We ran LAK on orthorhombic KCuZrS3 (space group Cmcm, orthorhombic) and found that its theoretical minimum direct band gap is 0.936 eV. When KCuZrS3 (Cmcm) is measured, the band gap is 1.4 eV (powder, diffuse reflectance).

When monoclinic VSn3S8 (space group P2/m, monoclinic) is calculated with DFT (LDA), the theoretical energy band gap is 0.00 eV.

We ran Stillinger-Weber (force field) on Cd2HgS3 (space group P3m1) and found that its volume per atom is 24.9 Å³/atom.

We ran PW91 on orthorhombic YPb2TaO6 (space group Amm2, orthorhombic) (uniaxial strain ε = +4.5% along [010]) and found that its CBM effective mass is 0.45 m₀.

We ran DFT-PBE on ScTe (space group P63/mmc) (started as P63/mmc) (remark: doubtful: it includes the strain energy of another functional's geometry) and found that its heat of formation is -1.15 eV atom⁻¹.

We ran DFT-PBE on WCu (space group R-3m) and found that its electronic DOS in a window of about ±0.2 eV centered on the Fermi energy is 0.628 states/eV per atom and its Fermi-surface average of vF is 5.753 10⁵ m/s.

We ran revTPSS on cubic PtTl4 (space group Im-3m, cubic) (remark: doubtful: it includes the strain energy of another functional's geometry) and found that its heat of formation is 0.20 eV atom⁻¹.

When rhombohedral InAlO3 (space group R32, rhombohedral) (uniaxial strain ε = +0.75% along [0001]) is calculated with DFT-PBEsol, the wavenumber of the lowest-lying optical phonon at the Brillouin zone centre (negative if imaginary) is 149.7 cm^-1, the direction-averaged optical dielectric constant is 4.128, the isotropically averaged refractive index n(λ → ∞) is 2.032 and the linear birefringence (e-ray index minus o-ray index) is -0.073.

When ZrTiO4 (space group I-4m2) (+1% biaxial strain in the (001) plane) is calculated with DFT-PBE (remark: without LO-TO splitting), the highest-frequency Γ mode without LO–TO splitting is 614 cm^-1. As measured, unstrained ZrTiO4 (zirconium titanate, Zr/Ti disordered, Pbcn) has a highest zone-centre phonon of 790 cm⁻¹ (powder, Raman spectroscopy).

When orthorhombic Cr2GeO4F2 (space group Pnma, orthorhombic) (lattice parameters set to V2GeO4F2 values) is calculated with DFT-PBEsol, the highest spin magnetic moment among all atomic sites is 2.337 μB.

We ran PET-OMat-S (machine-learned potential) on hexagonal HfMn6Sn4Ge2 (space group P6/mmm, hexagonal) and found that its heat of formation is -0.19 eV atom⁻¹.

We ran MACE-MPA-0 (machine-learned potential) on Ba3PbO (space group Pm-3m) (on the lattice of Sr3PbO) and found that its GH is 38.89 GPa, its Young's modulus E in the Hill approximation is 99.87 GPa, its elastic stiffness coefficient c11 is 140.3 GPa, its elastic stiffness coefficient c12 is 45.46 GPa, its elastic stiffness coefficient c44 is 34.05 GPa and its polycrystalline Poisson's ratio ν (Hill average) is 0.284.

When monoclinic LuNi2O4 (space group C2/m, monoclinic) is calculated with PBE+U, the highest spin magnetic moment among all atomic sites is 1.660 μB.

When trigonal HgCdOSe (space group P3m1, trigonal) (lattice parameters set to HgZnOSe values) is calculated with DFT-PBE, the electronic DOS in a window of about ±0.2 eV centered on the Fermi energy is 0.260 states/eV per atom and the Fermi-surface average of vF is 2.652 10⁵ m/s.

We ran MACE-MPA-0 (machine-learned potential) on trigonal Fe2CoNi (space group P3m1, trigonal) and found that its GH is 48.70 GPa, its Young's modulus E in the Hill approximation is 132.7 GPa, its elastic stiffness coefficient c11 is 226.7 GPa, its elastic stiffness coefficient c12 is 152.6 GPa, its elastic stiffness coefficient c13 is 91.84 GPa and its elastic stiffness coefficient c33 is 319.1 GPa.

We ran SevenNet-0 (machine-learned potential) on hexagonal Sc4CdPb (space group P-6m2, hexagonal) and found that its elastic stiffness coefficient c44 is 8.46 GPa.

When w-BN (space group P6_3mc, hexagonal) (ε = +2.4% along [1-100], all other strain components zero) is calculated with PET-OMAD-S (machine-learned potential), the total energy per atom referenced to zero strain is 8.846 meV atom⁻¹ and the uniaxial stress (tension positive) is 19.77 GPa.

When monoclinic Ag2PbO2 (space group C2/c, monoclinic) is calculated with DFT-PBE (remark: doubtful), the mh* (harmonic average over directions) is 1.050 m₀.

We ran PET-OMat-S (machine-learned potential) on hexagonal SrAuAs (space group P6_3/mmc, hexagonal) (+3% (10-10) biaxial strain, out-of-plane dimension fixed) and found that its total energy per atom referenced to zero strain is 17.00 meV atom⁻¹ and its mean in-plane stress σ∥ (positive = tensile) is 3.312 GPa.

We ran HSEsol on rhombohedral BiAs (space group R3m, rhombohedral) and found that its theoretical energy band gap is 0.00 eV.

We ran PET-OMat-S (machine-learned potential) on tetragonal Ti2TaMoRu4 (space group P4/mmm, tetragonal) and found that its elastic stiffness coefficient c44 is 78.95 GPa, its polycrystalline Poisson's ratio ν (Hill average) is 0.388, its polycrystalline longitudinal sound velocity is 5.227 km/s, its transverse sound velocity vt of the polycrystalline aggregate is 2.236 km/s and its Debye temperature derived from elastic moduli is 304.5 K.

We ran DFT-PBE on orthorhombic CdZn5O6 (space group Pmm2, orthorhombic) ((001) in-plane biaxial strain of +1.6%) and found that its longest Zn–neighbour distance in the first coordination sphere is 2.026 Å and its strain along the (001) plane normal is -2.527 %.

When cubic Ni2AgSn (space group Fm-3m, cubic) is calculated with revPBE, the electronic DOS g(EF) is 0.584 states/eV per atom and the Fermi-surface average of vF is 6.063 10⁵ m/s.

We ran DFT-PBEsol on trigonal PbMgS2 (space group P3m1, trigonal) and found that its CBM effective mass is 0.47 m₀.

When Ca4CI4 (space group I4/mmm) is calculated with PET-MAD-S 1.6+D3(BJ) (machine-learned potential), the volume per atom is 28.8 Å³/atom.

When cubic Cu2PdSn (space group F-43m, cubic) (lattice parameters set to Cu2NiSn values) is calculated with DFT (r2SCAN), the electronic DOS in a window of about ±0.2 eV centered on the Fermi energy is 0.271 states/eV per atom and the Fermi-surface average of vF is 11.90 10⁵ m/s.

When MoWO6 (space group P4mm) (-2.4% uniaxial strain along [110]) is calculated with DFT-PBE, the volume per atom is 14.4 Å³/atom.

When Zr2PtNi (space group P4/mmm) is calculated with PET-OMat-S (machine-learned potential), the GH is 14.97 GPa, the Young's modulus E in the Hill approximation is 43.41 GPa, the elastic stiffness coefficient c11 is 152.4 GPa, the elastic stiffness coefficient c12 is 138.2 GPa, the elastic stiffness coefficient c13 is 143.2 GPa and the elastic stiffness coefficient c33 is 155.3 GPa.

We ran DFT-PBEsol on AlN (uniaxial strain ε = +1% along [0001]) and found that its mh* (harmonic average over directions) is 0.699 m₀, its total energy per atom referenced to zero strain is 1.016 meV atom⁻¹ and its uniaxial stress (tension positive) is 3.190 GPa.

When orthorhombic BaPbTi2O6 (space group Amm2, orthorhombic) is calculated with DFT-PBEsol (remark: without LO-TO splitting), the highest-frequency Γ mode without LO–TO splitting is 771 cm^-1.

When cubic Cs2AgYCl6 (space group Fm-3m, cubic) is calculated with DFT-PBEsol, the volumetric mass density is 3.802 g/cm3, the mean NN distance is 2.839 Å, the cell length a is 10.57 Å and the average Y-site bond length (6 nearest neighbors) is 2.606 Å. When it is measured, a = 10.698 Å (cubic elpasolite (K2NaAlF6 type)).

We ran DFT-PBE on tetragonal Bi2O2Se (space group I4/mmm, tetragonal) ([100]–[001] shear strain: +1.5%) and found that its total energy per atom referenced to zero strain is 0.133 meV atom⁻¹ and its τ is 0.153 GPa.